First-principles data

Task: estimate the MS-B86bl result for Na₅H₄F (C2/m).
Answer: calculated smallest direct gap 5.135 eV

Task: estimate the rMS-RPBEl result for a sheet of ScSiSe₃ (R3̄) (1-layer).
Answer: calculated smallest direct gap 1.649 eV

Q: What does MS0 give for the (110) surface of Ba2CaTeO6 (Fm-3m) (11.8 Å film)?
A: The calculated smallest direct gap is 2.950 eV.

Q: What does hybrid DFT (HSE06) give for CsGeSbBr₆(112̄0) (P312) (d_slab = 7.2 Å)?
A: The calculated smallest direct gap is 3.561 eV.

Task: estimate the WC result for InBiSe₃ (Pnma).
Answer: calculated smallest direct gap 1.362 eV

Q: What does r2SCAN-L give for a sheet of ZrTeHI (R3m) (1-layer)?
A: The calculated smallest direct gap is 1.867 eV.

Q: What does HSE12s+SOC give for KFrCl₂(112̄0) (R3̄m) (d_slab = 7.0 Å)?
A: The calculated smallest direct gap is 4.880 eV.

Q: What does HSE12s give for orthorhombic BeSiN₂(010) (d_slab = 8.6 Å)?
A: The calculated smallest direct gap is 5.011 eV.

Q: What does hybrid DFT (HSE06) give for a (010) film of ScSr₂SbO₆ (approximately 11 Å thick, with S on the outermost O sites)?
A: The calculated smallest direct gap is 2.198 eV.

Q: What does HISS+SOC give for Sn₂PbTe₃(010) (Immm) (d_slab = 15.9 Å)?
A: The calculated smallest direct gap is 0.246 eV.

Task: estimate the hybrid DFT (HSE06) result for post-perovskite SnCaO₃(110) (d_slab = 12.0 Å).
Answer: calculated smallest direct gap 3.253 eV

Q: What does HISS give for a sheet of V₂MgO₂F₈ (C2/m) (3L)?
A: The calculated smallest direct gap is 6.419 eV.

Task: estimate the DFT (PBEsol) result for Ga₆P₅As(101̄0) (P31m) (d_slab = 17.4 Å).
Answer: calculated smallest direct gap 1.449 eV

Task: estimate the TM result for AlZn₂NO₂(100) (Cmc2₁) (d_slab = 4.7 Å).
Answer: calculated smallest direct gap 2.051 eV

Q: What does hybrid DFT (HSE06) give for GaInF₆ (R3̄)?
A: The calculated smallest direct gap is 6.909 eV.

Task: estimate the HSEsol result for a (100) film of Ca₄GeS₅ (film thickness ~9 Å, plane indexed on the ordered lattice, Zn replacing the outermost Ca atoms).
Answer: calculated smallest direct gap 3.196 eV

Q: What does HSE06@PBE give for stibnite Sb₂S₃ (Pnma)?
A: The calculated smallest direct gap is 1.955 eV.
In the lab, it shows a smallest direct gap of 1.72 eV (single crystal, optical absorption).

Q: What does EV93 give for the (11-20) surface of YScCSe (R3m) (5.4 Å film)?
A: The calculated smallest direct gap is 0.684 eV.

Task: estimate the r2SCAN+D3(BJ) result for a sheet of AuGaBrI3 (P1) (1 layer).
Answer: calculated smallest direct gap 2.793 eV

Task: estimate the hybrid DFT (HSE06) result for SnGaBaH(112̄0) (P3m1) (d_slab = 6.8 Å) (remark: doubtful: the cells may differ in a second way, such as a distortion that only some of them made, so their differences needn't come from the stated change).
Answer: calculated smallest direct gap 0.777 eV

Task: estimate the r2SCAN+rVV10 result for the (100) surface of InGa4As2Sb3 (I-4m2) (8.5 Å film).
Answer: calculated smallest direct gap 0.541 eV

Q: What does DFT (r2SCAN) give for Zn₂MgSe₂Te (Imm2)?
A: The calculated smallest direct gap is 1.760 eV.

Task: estimate the TM result for AlBN₂ (Pc).
Answer: calculated smallest direct gap 3.265 eV

Q: What does HSEsol give for the (010) surface of CsK2CdF5 (Immm) (9.6 Å film)?
A: The calculated smallest direct gap is 5.170 eV.

Q: What does HISS give for CuBa₂LiP₂(112̄0) (P6̄m2) (d_slab = 6.4 Å)?
A: The calculated smallest direct gap is 1.335 eV.

Task: estimate the HSEsol+SOC result for Ta2Co2AlSb (I-42d).
Answer: calculated smallest direct gap 1.298 eV

Task: estimate the hybrid DFT (HSE06) result for GaIn₂P₂As(010) (Cm) (d_slab = 4.1 Å).
Answer: calculated smallest direct gap 2.481 eV

Q: What does sX-LDA give for HgS(100) (Pmmn) (d_slab = 8.4 Å)?
A: The calculated smallest direct gap is 1.435 eV.
When bulk HgS (P3221) is measured, the band gap is 2.0 eV.

Q: What does hybrid DFT (HSE06) give for a (100) film of Tl₃Na₂Br₅ (film thickness ~13 Å, plane indexed on the ordered lattice, In replacing the outermost Tl atoms)?
A: The calculated smallest direct gap is 3.355 eV.

Q: What does HISS give for Hg₂As₃Br(100) (C2/c) (d_slab = 8.0 Å)?
A: The calculated smallest direct gap is 2.476 eV.

Q: What does WC give for the (010) surface of Pb3S2Se (P21/m) (6.3 Å film)?
A: The calculated smallest direct gap is 0.929 eV.

Q: What does r2SCAN+rVV10 give for a sheet of WMoS3Se (Pmn21) (2 layers)?
A: The calculated smallest direct gap is 1.558 eV.